Simulation summary

At the r²SCAN+rVV10 level, Ti2CSe2 (I4/mmm, no. 139) shows a mean density of states in a window of roughly ±0.2 eV centred on EF of 0.389 states/eV per atom.
At the DFT-PBEsol level, LiRhPdBi (F-43m, no. 216) shows a V/N of 16.1 Å³/atom.
According to SevenNet-l3i5 (machine-learned potential), MgZn5O6 (P3m1, no. 156) has a V/N of 12.4 Å³/atom.
At the DFT-PBEsol level, TaNb3N4 (Pmmm, no. 47) shows a ΔHf of -1.18 eV/atom.
At the HSE06@PBE level, CdHgS2 (Cm, no. 8) (-0.5% uniaxial deformation along [100]) shows a calculated smallest direct gap of 1.188 eV.
At the r²SCAN+D3(BJ)-ATM level, Nb3SnS8 (Imm2, no. 44) (remark: doubtful) shows a mean density of states in a window of roughly ±0.4 eV centred on EF of 0.516 states/eV per atom.
At the DFT-PBE level, HfNiGeSi (Pm, no. 6) (-2.4% equibiaxial strain in (001)) shows a calculated energy band gap of 0.00 eV.
According to DFT-PBEsol, HgZnSe2 (P3m1, no. 156) (+1.2% uniaxial deformation along [1-100]) has a V/N of 25.6 Å³/atom.
According to DFT-PBEsol, YInGa2Al2P6 (Cm, no. 8) (-1.6% equibiaxial strain in (010)) has a V/N of 22.2 Å³/atom.
According to DFT-PBE, Ti (I4/mmm, no. 139) has a mean density of states in a window of roughly ±0.2 eV centred on EF of 2.030 states/eV per atom and a ⟨vF⟩ of 3.036 10⁵ m/s.
According to DFT-r2SCAN, CaLuAl4Ge4 (P2/m, no. 10) (keeping the SrLuAl4Ge4 lattice) has a mean density of states in a window of roughly ±0.2 eV centred on EF of 0.202 states/eV per atom.
According to DFT-PBE, RhIrO4 (Cmmm) (-2% biaxial strain in the (100) plane) has an a of 6.454 Å, a cell length b of 6.316 Å, a lattice parameter c of 3.088 Å, a ρ of 9.474 g cm⁻³, a ⟨dNN⟩ of 1.951 Å and a d_min(Ir–first shell) of 1.961 Å.
At the DFT-PBE level, RhAl (P3m1, no. 156) (remark: doubtful: it includes the strain energy of another functional's geometry) shows a ΔHf of -0.37 eV/atom. In the lab, RhAl (Pm-3m) shows a formation enthalpy of -212.7 kJ/mol (powder, direct synthesis calorimetry).
At the DFT-PBEsol level, LiAuSn2 (P-3m1) shows a mean density of states in a window of roughly ±0.2 eV centred on EF of 0.354 states/eV per atom and a ⟨vF⟩ of 9.834 10⁵ m/s.
According to AM05, rocksalt BaS has a V/N of 32.5 Å³/atom. Experiment gives it a volume of 32.58 Å³/atom (diffraction).
According to DFT (LDA), HfSn2GeO8 (P2/m, no. 10) (remark: doubtful: it includes the strain energy of another functional's geometry) has a ΔHf of -2.43 eV/atom.